Simulation summary

Crystal	Symmetry	System	lab value	Theory	Remark	Result
GaAlAsSb	R3m	-2% strain applied along the [0001] axis	-	LDA	-	atomic volume 24.7 Å³ per atom
TiCr2NbO8	Cmmm	-	-	HSEsol	-	magnetic moment 0.42 μB/atom
Tl2Cu2Cl3Br3	Cm	-	-	PBEsol	-	formation enthalpy -0.65 eV/atom
Ag₃Cu₃Sn₂	P-6m2	+2.4% strain applied along the [1-100] axis	-	r2SCAN	-	lattice constant a 5.938 Å; length of lattice vector c 4.453 Å; ρ 9.324 g/cm3; mean NN distance 2.780 Å; shortest Sn–neighbor distance in the first coordination shell 2.819 Å; first-shell Sn bond distance (max.) 2.971 Å
rock-salt CdTe	Fm-3m	-	-	PW91	-	density of states within about 0.2 eV of the Fermi energy 0.445 states/eV per atom; average vF 5.354 10⁵ m/s
PbSbS2Br	C2/m	-	-	PBE	doubtful	hole effective mass mh* harmonically averaged over directions 0.790 m0
BaSe3	P-421m	+3% uniaxial strain along [100], other dimensions held	-	LDA	-	E_strained − E_unstrained 3.698 meV atom⁻¹; uniaxial stress (tension positive) 1.767 GPa
AlB₃As₄	Imm2	-	-	GFN1-xTB (tight binding)	doubtful: it relaxed to a cell whose proportions differ from the given one's by over 8%	density of states within about 0.2 eV of the Fermi energy 0.192 states/eV per atom
Cu3Au-type TiPt₃	-	-	-	PBE	doubtful	density of states within about 0.2 eV of the Fermi energy 0.366 states/eV per atom
AlB₄N₃As₂	Cm	external pressure of 1 GPa	-	optB88-vdW	-	calculated Eg (direct) 1.297 eV
ordered Hf₀.₅Ti₀.₅O₂	Pc	(001) biaxial strain, ε = -1.6%	-	PET-OMat-S (machine-learned potential)	-	E_strained − E_unstrained 5.892 meV atom⁻¹; average in-plane stress (tensile positive) -5.479 GPa
WSeTe	-	two-dimensional crystal, under an in-plane biaxial strain of +2.4%	-	LDA	-	E_strained − E_unstrained 14.55 meV atom⁻¹; average in-plane stress σ2D (+ tensile, − compressive) 2.994 N/m
Cs₂CuBiBr₆	P4/mmm	-	-	PET-MAD-S 1.6 (machine-learned potential)	without LO-TO splitting	maximum zone-center phonon frequency (no LO-TO splitting) 152 cm-1
CoNiCu	P3m1	-	-	PBE	-	magnetic moment 0.73 μB/atom
coesite (SiO2)	C2/c	+2.25% biaxial strain in the (001) plane	unstrained SiO2 (C2/c): volume = 11.38 Å³/atom (diffraction)	PET-OMat-S (machine-learned potential)	-	atomic volume 12.3 Å³ per atom
Zn6S5Se	P3m1	-	-	HSE06@PBE	-	calculated Eg (direct) 2.733 eV